Simulation summary

PBEsol run on FeRh₂In (P4/mmm, tetragonal), -1.5% uniaxial deformation along [100] finished: volume = 14.6 Å³ per atom
SevenNet-l3i5 (machine-learned potential) run on SrHe₂TiF₆ (Fm3̄m, cubic) finished: volume = 16.3 Å³ per atom
PET-MAD-S 1.6 (machine-learned potential) run on Sr2Ag2SiGe (P4mm) finished: volume = 24.7 Å³ per atom
HSE12 run on Mg₂CdNd (Fm3̄m, cubic) finished: volume = 25.7 Å³ per atom
r²SCAN run on ordered Sr₀.₅Ca₀.₅S (R3̄m, rhombohedral) finished: volume = 25.3 Å³ per atom
rMS-RPBEl run on SnS₂ (Pbcn, orthorhombic) finished: volume = 23.0 Å³ per atom
r²SCAN run on InGa2P3 (C222) finished: volume = 22.0 Å³ per atom
LDA run on AgBi₂PO₆ (P2/m, monoclinic) finished: volume = 13.8 Å³ per atom
PET-OMAD-S (machine-learned potential) run on La₂Zr₂O₇ (C2/m, monoclinic) finished: volume = 18.4 Å³ per atom [lab value: La2Zr2O7 (Fd-3m): volume 14.35 Å³/atom (diffraction)]
r²SCAN run on YSc₄InN₆ (Pm, monoclinic) finished: volume = 12.1 Å³ per atom
r²SCAN run on Sn2Si3 (R-3m) finished: volume = 25.7 Å³ per atom
PBEsol run on chalcopyrite GaP₀.₅As₀.₅ finished: volume = 21.3 Å³ per atom
r2SCAN+D3(BJ)-ATM run on SnGe₂SiS₈ (P4̄, tetragonal) finished: volume = 24.1 Å³ per atom
SevenNet-0 (machine-learned potential) run on Ba₃Sc₂Cu₂O₅Se₂ (I4/mmm, tetragonal) finished: volume = 17.9 Å³ per atom
HSE06 run on MgHg4S4Se (R3m), -0.8% biaxial strain in the (0001) plane finished: volume = 25.8 Å³ per atom
r²SCAN run on W3N2 (R-3m) finished: volume = 11.3 Å³ per atom